First-principles data

crystal & symmetry & theory & long-wave birefringence by independent particles on HSE06's bands & long-wave refractive index by independent particles on HSE06's bands & experimental value \\
\hline
elpasolite Cs2F6NaSc & - & HSE06 with independent particles, at long wavelengths & 0.000 & 1.51 & - \\
Ruddlesden–Popper O7Sr3Ti2 & I4/mmm, no. 139 & HSE06 with independent particles, at long wavelengths & 0.030 & 2.06 & - \\
CsCu3O2 & P-3m1 & HSE06 with independent particles, at long wavelengths & 0.242 & 1.95 & - \\
cubic bismuth pyrostannate & - & HSE06 with independent particles, at long wavelengths & 0.000 & 2.19 & - \\
scandium trifluoride & Pm-3m, no. 221 & HSE06 with independent particles, at long wavelengths & 0.000 & 1.40 & refractive index 1.4 (single crystal, refractometry at 589 nm) \\
Ag2SSnTe2 & Cmc21, no. 36 & HSE06 with independent particles, at long wavelengths & 0.085 & 2.96 & - \\
HgTe3Zn2 & Cc, no. 9 & HSE06 with independent particles, at long wavelengths & 0.031 & 2.82 & - \\
O16Sn7Ti & Immm, no. 71 & HSE06 with independent particles, at long wavelengths & 0.102 & 1.96 & - \\